Calculations on F incorporated on the O sublattice (next to 2 Hf and 1 Nb) in TiHf2NbO8 (C2/m, #12) (with 6.25% fluorine) with DFT-LDA yield a lattice parameter along the a axis of 9.465 Å, a cell length b of 6.184 Å, a length of lattice vector c of 4.743 Å, an average distance from the dopant site to its 3 nearest neighbors of 2.110 Å and an atomic volume change ΔΩ/Ω0 of 0.579 %.
With DFT (PBEsol), we obtain for Li2ZrTeO6 (R3, #146) a lattice parameter along the a axis of 5.173 Å and a length of lattice vector c of 13.88 Å. Experimentally, Li2ZrTeO6 (R3) has a = 5.173, c = 13.851 Å (diffraction).
Calculations on RbH (I4/mmm, #139) (at a (001) biaxial strain of -2%) with DFT (PBEsol) yield a lattice parameter along the a axis of 4.093 Å and a length of lattice vector c of 5.944 Å.
Calculations on ZrCuInBi (P4/nmm, #129) with DFT (PBE) yield a lattice parameter along the a axis of 4.178 Å, a length of lattice vector c of 9.832 Å, a calculated density of 9.260 g/cm^3, an average nearest-neighbour interatomic distance of 2.889 Å and a minimum interatomic distance of 2.788 Å.
Calculations on Bi incorporated on the S sublattice in a sheet of GaS (1 in every 18 substituted) with DFT (PBEsol) yield a lattice parameter along the a axis of 3.599 Å, a thickness between the outermost atoms of 5.418 Å, an average distance from the dopant site to its 3 nearest neighbors of 2.743 Å and a relative change in area per atom of 0.625 %.
Calculations on C14 ZrMn2 with DFT (PBEsol) yield a lattice parameter along the a axis of 4.857 Å, a length of lattice vector c of 8.094 Å, a calculated density of 8.079 g/cm^3, an average nearest-neighbour interatomic distance of 2.555 Å and an average distance from Zr to its 16 nearest neighbors of 2.897 Å. As measured, it has a = 5.03, c = 8.22 Å (MgZn2 type (C14)).
With DFT (PBEsol), we obtain for Pb substituting for In (site 2 of 4) in In2GaAlN4 (P3m1) (1 in 12) a lattice parameter along the a axis of 3.334 Å, a length of lattice vector c of 22.01 Å, an average distance from the dopant site to its 4 nearest neighbors of 2.213 Å and an atomic volume change ΔΩ/Ω0 of 0.975 %.
Calculations on S incorporated on the N sublattice (next to 2 Al and 2 Ga) in GaAl2N3 (P2, #3) (1 in every 12 substituted) with r2SCAN meta-GGA yield a lattice parameter along the a axis of 4.495 Å, a cell length b of 4.489 Å, a length of lattice vector c of 7.115 Å, an average distance from the dopant site to its 4 nearest neighbors of 2.259 Å and an atomic volume change ΔΩ/Ω0 of 5.503 %.